Calculated properties

When ordered PbTe0.25Se0.75 in Pm-3m, #221 is calculated with GFN1-xTB (tight binding), the bulk modulus is 98 GPa. When beta-sodium azide (initial structure: R3m) is calculated with vdW-DF-C09, the relative energy E_rel (reference: R-3m structure) is 0.04 meV/atom. When ZnSiN2 in R3m is calculated with SevenNet-l3i5+D3(BJ) (machine-learned potential), the single-crystal elastic constant C44 is 70.04 GPa, the ν_H is 0.310, the aggregate compressional wave velocity V_P is 8.033 km s⁻¹, the polycrystalline shear wave velocity is 4.216 km s⁻¹ and the Debye temperature Θ_D from the average sound velocity is 641.5 K. When Ca2N in R-3m is calculated with r2SCAN, the V/N is 24 Å³ per atom. Experimentally, it has a volume of 24.02 Å³/atom (298 K, diffraction). We ran PET-OMat-S (machine-learned potential) on fluorite-type nickel disilicide (uniaxial [001] strain of -2.25%, laterally clamped) and found that its total energy per atom referenced to zero strain is 3.752 meV/atom and its applied uniaxial stress (σ > 0 for tension) is -4.042 GPa. When B1 calcium sulfide (biaxially strained by +0.8% in the (111) plane) is calculated with PBEsol, the lattice constant a is 5.660 Å, the D_calc is 2.643 g cm⁻³, the average distance from each atom to its closest neighbor is 2.830 Å, the shortest Ca nearest-neighbour distance is 2.830 Å, the distance from calcium to the furthest atom in its first coordination sphere is 2.830 Å and the out-of-plane strain normal to (111) is -0.595 %. As measured, unstrained CaS (cF8, Fm-3m) has a = 5.68 Å. As measured, unstrained CaS (oldhamite, cubic, Fm-3m) has a density of 2.59 g/cm³. We ran HSE06@PBE on baddeleyite (zirconia) and found that its computed min. direct gap is 5.631 eV. Experiment gives it a smallest direct gap of 5.3 eV (monoclinic, electron energy loss spectroscopy). When NiCuGa in P3m1, #156 is calculated with PBEsol, the formation energy per atom is -0.1 eV per atom. We ran WC on rock-salt PbSe in Fm-3m (+1.5% biaxial strain in the (001) plane) and found that its V/N is 29 Å³ per atom. Experimentally, unstrained PbSe (Fm-3m) has a volume of 28.67 Å³/atom (298 K, diffraction). We ran PBEsol on AlBNAs in R3m and found that its bulk modulus is 153 GPa. We ran revPBE+D3(BJ) on antiperovskite Ca3NSb and found that its hole effective mass (harmonic mean over directions) is 0.158 m_0. We ran PBE+D3 on ordered Ga0.5Al0.5N in R-3m, #166 (biaxially strained by +1% in the (11-20) plane) and found that its computed min. direct gap is 2.694 eV. When zincblende cadmium telluride in F-43m, #216 (biaxially strained by -0.5% in the (110) plane) is calculated with r2SCAN+D4, the V/N is 35 Å³ per atom. When unstrained CdTe (F-43m) is measured, the volume is 34.01 Å³/atom (diffraction). When ordered K0.25Na0.75H in Pm-3m, #221 is calculated with PET-OMAD-S (machine-learned potential), the V/N is 16 Å³ per atom. We ran PBE on Al3BAs4 in P-43m, #215 (remark: doubtful: it includes the strain energy of another functional's geometry) and found that its enthalpy of mixing ΔH_mix from the F-43m end members AlAs and BAs is 132.4 meV/atom. We ran r2SCAN on ordered Sc0.5Al0.5N in P3m1, #156 and found that its effective mass of electrons is 1.12 m_0.